Calculated properties

We ran r2SCAN on FeRh3 [I4/mmm] and found that its calculated band gap is 0.00 eV. When Ta3PdSe [P4/nmm] is calculated with PBE, the theoretical density is 12.66 g/cm3, the E_compound − E_competing phases is 4 meV per atom, the cohesive energy of the solid is 6.56 eV/atom and the D(EF) is 0.58 per eV per atom. We ran r²SCAN+rVV10 on K2GeTeO6 [P-31c] and found that its theoretical density is 4.44 g/cm3, its E_compound − E_competing phases is -13 meV per atom and its cohesive energy of the solid is 4.27 eV/atom. We ran r2SCAN on boron oxide [Cmcm] and found that its magnetization M is 0.00 μ_B/atom. When ScCuSi [P-62m] is calculated with r2SCAN, the mean atomic volume is 15.4 Å^3/atom. When Rb4Co2F11 [I4mm] is calculated with r²SCAN+U, the enthalpy of formation is -2.55 eV/atom. We ran r²SCAN+rVV10 on ordered Cs0.2K0.8Cl [I4/mmm] and found that its magnetization M is 0.00 μ_B/atom. When Nb3Mo4N5 [P-6m2] is calculated with r2SCAN, the mean atomic volume is 11.4 Å^3/atom. When Na3In2Bi2Sb [Cmcm] is calculated with r²SCAN+rVV10, the enthalpy of formation is -0.34 eV/atom. When cuprous ferrite [P41] is calculated with r2SCAN, the theoretical density is 4.51 g/cm3, the E_compound − E_competing phases is 100 meV per atom and the cohesive energy of the solid is 4.70 eV/atom. Measurements on CuFeO2 (delafossite, R-3m) find a density of 5.52 g/cm³ (synthetic). When Tl2Pt3SeS3 [Pm] is calculated with r²SCAN+rVV10, the theoretical density is 10.22 g/cm3, the E_compound − E_competing phases is 43 meV per atom and the cohesive energy of the solid is 4.35 eV/atom. When cubic spinel zinc germanate [Fd-3m] is calculated with PBE, the theoretical density is 5.89 g/cm3, the E_compound − E_competing phases is 85 meV per atom and the cohesive energy of the solid is 4.10 eV/atom. Measurements on Zn2GeO4 (hexagonal, R-3) find a density of 4.82 g/cm³. When spinel CdCr2S4 [Fd-3m] is calculated with PBE, the calculated minimum vertical gap between the valence and conduction bands is 0.85 eV. We ran r²SCAN+rVV10 on CsNbB2O6 [Pmn21] and found that its magnetization M is 0.00 μ_B/atom. We ran r²SCAN+rVV10 on Cr2SeBr3 [Cc] and found that its mean atomic volume is 24.6 Å^3/atom. When AgMoF4 [I41md] is calculated with r²SCAN+U with spin-orbit coupling, the angle of spin canting is 0.45 deg and the weak ferromagnetic moment per magnetic atom is 0.018 μ_B. We ran PBE on ScCuB4 [Cmmm] and found that its magnetization M is 0.00 μ_B/atom. When lithium metagermanate [P21/c] is calculated with r2SCAN, the calculated band gap is 4.33 eV. Experiment gives Li2GeO3 (phase not stated) an optical gap of 6.0 eV (approximate value, photoluminescence). We ran HSE06 on CsAlS2 [P-43m] and found that its calculated band gap is 4.30 eV. When Ag2Ba2CoO2Se2 [I4/mmm] is calculated with r2SCAN, the enthalpy of formation is -1.49 eV/atom. We ran r²SCAN+rVV10 on GdTcO4Br2 [I-4m2] and found that its magnetization M is 0.00 μ_B/atom. When norsethite barium magnesium carbonate [R-3m] is calculated with r2SCAN, the mean atomic volume is 12.1 Å^3/atom. In the lab, BaMg(CO3)2 (R-3m) shows a volume of 12.21 Å³/atom (diffraction). When MnSbF8 [C2] (double counting: following, kelvin: 600) is calculated with PBEsol+DMFT at 600 K, paramagnetic, the DMFT gap in the paramagnetic phase is 3.7 eV, the largest long-lived local moment along one axis in paramagnetic DMFT is 3.9 μ_B and the largest equal-time local moment along one axis in DMFT is 3.98 μ_B. We ran r2SCAN on Be2PN3 [C2221] and found that its magnetization M is 0.00 μ_B/atom.